Computed values

r2SCAN+rVV10 predicts that Re2S3Te in Imm2 (cell parameters taken from W2S3Te) has a density of electronic states g(E) within roughly 0.4 eV on either side of the Fermi level of 0.558 states/eV per atom.
HSE06@PBE gives LaTaN2F2 in Cmc21 a calculated smallest valence-to-conduction band gap at the same k-point of 4.239 eV.
PBEsol predicts that rock-salt CdS in Fm-3m has a Voigt–Reuss–Hill shear modulus of 37.97 GPa, a VRH Young's modulus of 99.07 GPa, a stiffness matrix element C11 of 144.8 GPa, a stiffness matrix element C12 of 54.27 GPa, a stiffness matrix element C44 of 33.77 GPa and a ν_VRH of 0.304. Experimentally, CdS (P63mc) has a shear modulus of 15 GPa and a Poisson's ratio of 0.364 (isotropic average of measured elastic constants). Experimentally, CdS (hexagonal, P63mc) has a Young's modulus of 42 GPa (293 K, polycrystal average from single-crystal data).
r2SCAN gives Zr2InC MAX phase in P63/mmc (+1% biaxial strain in the (0001) plane) a calculated bandgap of 0.00 eV.
LDA predicts that CrPCl in P3m1 has a ΔEf of -0.44 eV/atom.
r2SCAN gives Al2O3 in Pna21 (+2% biaxial strain in the (001) plane) a direction-averaged hole mass mh (harmonic mean) of 1.460 m_e, an elastic strain energy of 10.18 meV/atom and an average in-plane normal stress (+ tensile, − compressive) of 8.885 GPa.
rVV10 gives GeBiSbSe4 in R3m a direction-averaged hole mass mh (harmonic mean) of 0.461 m_e.
SevenNet-l3i5 (machine-learned potential) predicts that CaRh2O4 in Fd-3m (+3% uniaxial strain along [111]) has an atomic volume of 13.1 Å3/atom. Experimentally, unstrained CaRh2O4 (Pnma) has a volume of 10.48 Å³/atom (diffraction).
r2SCAN+rVV10 predicts that MgRuO3 in C2/c has a magnetization M of 0.40 μB per atom.
PBEsol gives LaSnAlTiO6 in F-43m (remark: doubtful) a direction-averaged hole mass mh (harmonic mean) of 0.844 m_e.
PBE+D3(BJ) gives Al2SeS in R3m an atomic volume of 22.9 Å3/atom.
MACE-MPA-0 (machine-learned potential) predicts that Gd2CuO4 in I4/mmm (biaxially strained by +3% in the (001) plane) has an atomic volume of 13.6 Å3/atom. In experiments on unstrained Gd2CuO4 (I4/mmm), the volume is 12.85 Å³/atom (diffraction).